Computed values

Crystal  Space group  System  Method  Remark  Calculated energy band gap [eV]  experimental value
Mo₃VS₈  P6̄m2, #187  -  vdW-DF2  -  0.0  -
Li₄H₁₆As₃PC₄O₁₂  P1, #1  -  HISS  -  7.6  -
Tl₂WBr₆  Fm3̄m, #225  (111) in-plane biaxial strain of -2%  HSE06  doubtful: the cell isn't fully relaxed  0.0  -
Ru₅Rh  C2/m, #12  (001) in-plane biaxial strain of +1.2%  HSE06  -  0.0  -
Ir₃CuAl₄  I4/mmm, #139  ordered I4/mmm structure with 50% unlike-atom pairs  HSE06  -  0.0  -
CaTiP₂O₈  C2/m, #12  (100) in-plane biaxial strain of +3.6%  CAM-B3LYP  -  7.2  -
Sb₄TeSe₃Cl₄  P3m1, #156  -  r2SCAN+D4  -  1.2  -
Cd2Zn3Te5  I-4m2  -  r2SCANh  -  1.9  Cd0.4Zn0.6Te (alloy, zinc blende, F-43m): optical gap 1.7 eV (film, direct; thermally evaporated, annealed at 400 C in Ar, UV-VIS-NIR spectroscopy)
Au2Al3Zn  Pn-3m  -  HSE06  -  0.0  -
CrFe₅Tl₂  I4/mmm, #139  -  PBEsol  -  0.0  -
zeta-FeZn₁₃  -  +2.4% equibiaxial strain in (001), other strain components zero  HSE06  -  0.0  -
C₂H₆Zn  P2₁/c, #14  in the C₂H₆Hg lattice  rVV10  -  3.9  -
Pd₅Ag₂Te  I4mm, #107  ε_[001] = +2.4%, uniaxial  HSE06  -  0.0  -
CrMo₂O₈  P3̄m1, #164  -  N12-SX  -  0.0  -
SnGe₂  C222₁, #20  -  BLYP  -  0.0  -
P  Pmna, #53  -  r2SCAN+D3(BJ)  doubtful: it relaxed to a cell whose proportions differ from the given one's by over 8%  0.0  P (black phosphorus (orthorhombic, layered), Cmce): band gap 0.28 eV (12 K, FTIR reflectivity)